DFT results

When MgGeO3 (space group R32) (-2.4% biaxial strain in the (0001) plane) is calculated with hybrid DFT (HSE06), the calculated Eg (direct) is 5.124 eV. Experiment gives unstrained MgGeO3 (Pbca) an optical gap of 5.68 eV (polycrystal, 295 K, diffuse reflectance).